First-principles data

compound, space group, system, method, remark, result, measured
CuSiSb2, "P4/mmm, No. 123", -, PBE, -, lowest zone-centre optic mode frequency (negative when imaginary) -82.39 cm-1, -
rock-salt GaN, Fm-3m, -, PBE, -, volume 10 Å³/atom, GaN (P63mc): volume = 11.52 Å³/atom (diffraction)
alpha-Ti, -, -2.4% biaxial strain in the (0001) plane, LDA, -, DOS near EF (about ±0.2 eV) 1.056 states/eV per atom; average electron speed at the Fermi level 2.744 10⁵ m/s; strain-induced change in total energy 13.74 meV atom⁻¹; average in-plane stress (tensile positive) -4.886 GPa, -
Ge3Si, P-4m2, -3% biaxial strain in the (100) plane, GFN1-xTB (tight binding), -, lowest zone-centre optic mode frequency (negative when imaginary) 64.64 cm-1, -
MnO, "R-3m, No. 166", -, rigid-ion Morse (force field), doubtful, volume 11 Å³/atom, MnO (Fm-3m): volume = 10.97 Å³/atom (diffraction)
TiHf2NbSi8, "Pmm2, No. 25", -, PBE, -, DOS near EF (about ±0.4 eV) 0.350 states/eV per atom, -
Ni2SeTe, -, "sheet, +1.2% uniaxial strain along a shortest lattice vector", PBE, -, DOS near EF (about ±0.2 eV) 0.968 states/eV per atom; strain-induced change in total energy 0.539 meV atom⁻¹; uniaxial stress as force per unit width (positive for tension) 0.466 N/m, -
L12 Ni3Si, -, -, PBE, -, Poisson's ratio νH in the Hill approximation 0.288; longitudinal sound speed in the polycrystalline material 6.703 km s⁻¹; vt (polycrystal) 3.658 km s⁻¹; Debye temperature from elastic wave velocities 550.0 K, -